crystal  symmetry  system  functional  remark  result  expt.
hexagonal CdPtBa  P6̄m2  -  MACE-MPA-0 (machine-learned potential)  -  bulk elastic modulus 46 GPa  -
monoclinic LiBSe₂  Cm  at 10 GPa  PBEsol  -  unit cell dimension a 6.859 Å; b lattice parameter 3.193 Å; lattice parameter c 5.917 Å; ρ 4.756 g/cm^3; average nearest-neighbour interatomic distance 2.029 Å; minimum first-shell distance around Li 2.415 Å  -
anatase titanium(IV) oxide  -  +1% equibiaxial strain in (110), other strain components zero  GFN1-xTB (tight binding)  doubtful  mh* (harmonic average over directions) 1.238 mₑ  unstrained TiO2 (anatase, I41/amd): hole mass 0.8 m_e
cubic Sc₂MgO₄  Fd3̄m  -  PET-MAD-S 1.6+D3(BJ) (machine-learned potential)  -  cell volume per atom 11.8 Å3/atom  -
hexagonal In₂ScP₂As  P6̄m2  -  PBE  -  D(E) averaged from about 0.2 eV below to about 0.2 eV above EF 0.125 states/eV per atom  -
tetragonal Al₄CuIr  I422  -  PBE  -  formation enthalpy -0.43 eV atom⁻¹  -
tetragonal PdPtGeSi  P4mm  -  PET-OMat-S (machine-learned potential)  -  elastic stiffness c44 54.59 GPa; VRH Poisson's ratio 0.364  -
orthorhombic AlBN₂  Pmmn  -  r2SCAN  doubtful: it includes the strain energy of another functional's geometry  formation enthalpy -1.03 eV atom⁻¹  -
monoclinic TaNb₂VO₈  Pm  +2.25% [010]/[100] shear strain  PBEsol  -  average nearest-neighbour interatomic distance 1.966 Å; minimum first-shell distance around V 1.945 Å; distance from vanadium to the furthest atom in its first coordination sphere 2.042 Å  -
Ru3NiSi8  Pmmm  -  MACE-MPA-0 (machine-learned potential)  doubtful: it relaxed to a cell whose proportions differ from the given one's by over 8%  formation enthalpy -0.36 eV atom⁻¹  -
TiSSe  -  isolated sheet, at the lattice parameters of MoSSe  r2SCAN  -  CBM depth below vacuum 5.62 eV  -
trigonal ordered ScTa₀.₅Nb₀.₅N₂  P3m1  ordered P3m1 structure with 30% unlike-atom pairs  PET-OMAD-S (machine-learned potential)  -  bulk elastic modulus 252 GPa  -
cubic zirconium(III) nitride  -  biaxial ε∥ = -3%, (001) plane  PET-MAD-S 1.6 (machine-learned potential)  -  cell volume per atom 11.6 Å3/atom  unstrained ZrN (Fm-3m): volume 11.99 Å³/atom (diffraction)
pyrargyrite Ag3SbS3  R3c  -  WC  -  calculated direct band gap 0.684 eV  -
Mn2PdZn  P4/mmm  -1.2% biaxial strain in the (001) plane  AM05  not the ground state  D(E) averaged from about 0.2 eV below to about 0.2 eV above EF 0.656 states/eV per atom; mean magnitude of the group velocity on the Fermi surface 3.971 10⁵ m/s; spin polarization around the Fermi energy -43.70 %; maximum local spin moment 3.594 Bohr magnetons  -
WTi3Si4  Pmm2  -  r2SCAN  -  distance from silicon to the furthest atom in its first coordination sphere 3.003 Å  -